Compound; Symmetry; Case; observed; Theory; Remark; Result
InSe; Pnnm; -; -; PET-OMAD-S (machine-learned potential); -; "Hill shear modulus 17.58 GPa; Young's modulus (Voigt–Reuss–Hill average) 44.15 GPa; highest zone-center phonon frequency of the computed cell 219.6 cm^-1; isotropic Poisson ratio (VRH) 0.256; polycrystalline P-wave velocity 2.920 km/s; aggregate shear-wave velocity VS 1.672 km/s"
HfO2; Pca21; +2% biaxial strain in the (100) plane, other dimensions held; unstrained HfO2 (monoclinic, P21/c): smallest direct gap 5.61 eV (powder, 300 K, diffuse reflectance); LDA; -; theoretical Eg (direct) 4.485 eV
PbGeSi8; R3m; -; -; PET-MAD-S 1.6 (machine-learned potential); -; "c44 39.56 GPa; isotropic Poisson ratio (VRH) 0.249; polycrystalline P-wave velocity 5.931 km/s; aggregate shear-wave velocity VS 3.429 km/s; elastic Debye temperature θD 403.4 K"
Mg2Zn2SnPbO8; C2/m; -; -; MS0; doubtful: it includes the strain energy of another functional's geometry; E_f -1.86 eV atom⁻¹
ZrTi2SnS8; P2/m; -; -; GFN1-xTB (tight binding); doubtful: it relaxed to a cell whose proportions differ from the given one's by over 8%; volume per atom 18.0 A^3/atom
Mn2N; P63/mmc; at 6 GPa; -; HSE06; -; lowest optical-branch frequency at the BZ center (negative for an imaginary mode) 171.9 cm^-1
Ta2WMoP4; P-6m2; -; -; PBEsol; without LO-TO splitting; highest Γ-point phonon frequency 437 cm^-1
Li3PS4; P-43m; -; -; PET-OMAD-S (machine-learned potential); -; lowest optical-branch frequency at the BZ center (negative for an imaginary mode) 115.2 cm^-1
Ge7C; Pm; -; -; optB88-vdW; -; average DOS within approximately ±0.2 eV of the Fermi level 0.127 states/eV per atom
YAuInGa4; P4/mmm; -; -; r²SCAN; -; "mass per unit volume 7.987 g cm⁻³; mean distance to the closest neighbouring atom 2.775 angstrom; lattice parameter a 4.553 angstrom; c lattice constant 6.817 angstrom; ⟨dNN⟩ (Au site, 8-fold coordination) 2.668 angstrom"
Cs3RbN6Br2; P4; on the lattice of Cs3RbN6I2; -; r2SCAN+D3(BJ); -; theoretical energy band gap 4.39 eV
HgMg3Te2Se2; Amm2; -; -; r²SCAN; -; avg. distance from Se to its 4 NNs 2.635 angstrom
Cs3AuO; Pm-3m; -; -; LDA; -; "Hill shear modulus 6.32 GPa; Young's modulus (Voigt–Reuss–Hill average) 17.17 GPa; c11 29.72 GPa; c12 15.39 GPa; c44 5.82 GPa; isotropic Poisson ratio (VRH) 0.358"
In4GaPAs4; Imm2; -1.6% uniaxial strain along [010]; -; HSE06; -; volume per atom 26.5 A^3/atom
stannite-type Cu2ZnSnSe4; -; -; Cu2ZnSnSe4 (I-4): formation enthalpy -392 kJ/mol (calorimetry of direct synthesis from the elements); r2SCAN+SOC; -; E_f -0.47 eV atom⁻¹
La5YAu4Hg2; I4mm; -; -; PET-OMat-S (machine-learned potential); -; E_f -0.71 eV atom⁻¹
PbSi2CGe2; P3m1; +1% biaxial strain in the (11-20) plane; -; HSE06; -; volume per atom 20.6 A^3/atom
InGa7Se6S2; P3m1; -; -; HSEsol+SOC; -; theoretical Eg (direct) 1.657 eV
AlLuO3; P-6m2; -; -; LDA; doubtful: it includes the strain energy of another functional's geometry; E_f -3.29 eV atom⁻¹
GdGa3O6; R3; +2.4% uniaxial strain along [0001]; -; HSE06; without LO-TO splitting; highest Γ-point phonon frequency 687 cm^-1
ZrZn2Ga; I4/mmm; -; -; PET-OMAD-S (machine-learned potential); -; volume per atom 16.5 A^3/atom
CaYSb; P4/nmm; -; -; HSE06; -; theoretical energy band gap 0.00 eV
Co5PtNi2; I4/mmm; -; -; r²SCAN; -; total magnetic moment per atom 1.41 μ_B/atom
Cs3KI4; Cmmm; -; -; PBEsol; -; "orientationally averaged electronic relative permittivity εr,∞ 2.897; zero-frequency electronic refractive index (directional average) 1.702"